{"formula": "SnGe", "sg": "P3m1", "case": "Sb substituting for Ge (site 1 of 3), 1 in 12", "xc": "DFT (PBE)", "remark": "doubtful: it includes the strain energy of another functional's geometry", "substitution energy [eV]": 0.13}
{"formula": "AlCu", "sg": "R-3m", "case": "(10-10) surface, 4.8 Å film", "xc": "DFT (PBE)", "work function Φ [eV]": 4.41}
{"formula": "TiNbSi4", "sg": "F222", "case": "neutral Si-on-Nb antisite, 36-atom cell, from the pure elements", "xc": "PW91", "remark": "doubtful: it includes the strain energy of another functional's geometry", "E_form [eV]": 4.49}
{"formula": "anatase IrO2", "sg": "I41/amd", "case": "(001) surface, 12.1 Å film", "xc": "MACE-MPA-0 (machine-learned potential)", "surface formation energy [J/m^2]": 1.34}
{"formula": "SnGe2SiO8", "sg": "Pm, no. 6", "xc": "MACE-MPA-0 (machine-learned potential)", "Hill shear modulus [GPa]": 127.4, "VRH-averaged elastic modulus E [GPa]": 318.4, "maximum zone-centre phonon frequency ω_max of the modelled cell [cm⁻¹]": 820.6, "Poisson's ratio from the Hill-averaged bulk and shear moduli": 0.250, "aggregate compressional wave velocity V_P [km/s]": 8.097, "shear sound speed (polycrystalline) [km/s]": 4.675}
{"formula": "ScInN2", "sg": "R-3m, no. 166", "xc": "PET-OMat-S (machine-learned potential)", "ΔH_f [eV atom⁻¹]": -0.82}
{"formula": "HfTa2Si6", "sg": "C222, no. 21", "case": "(001) face, t_film = 6.6 Å", "xc": "r2SCAN meta-GGA", "surface formation energy [J/m^2]": 2.49}
{"formula": "Li", "sg": "R-3m, no. 166", "case": "neutral Li_i, 36-atom supercell at +2% (111) epitaxial strain", "xc": "SCAN", "density of states within about 0.4 eV of the Fermi energy [states/eV per atom]": 0.436}
{"formula": "MoPt", "case": "(100)-oriented film, ~9 Å thick ({0001} of the parent hexagonal lattice), outermost Mo replaced by Ti", "xc": "DFT (PBE)", "work function Φ [eV]": 4.63}
{"formula": "B1 InN", "case": "(110) face, t_film = 11.5 Å", "xc": "DFT (PBEsol)", "work function Φ [eV]": 4.53}
{"formula": "AlPO4", "sg": "P21", "xc": "SevenNet-l3i5 (machine-learned potential)", "volume [A^3/atom]": 16.4, "experiment": "AlPO4 (P3121): volume = 12.89 Å³/atom (diffraction)"}
{"formula": "Al4PAs3", "sg": "Amm2, no. 38", "xc": "GFN1-xTB (tight binding)", "compression modulus [GPa]": 69}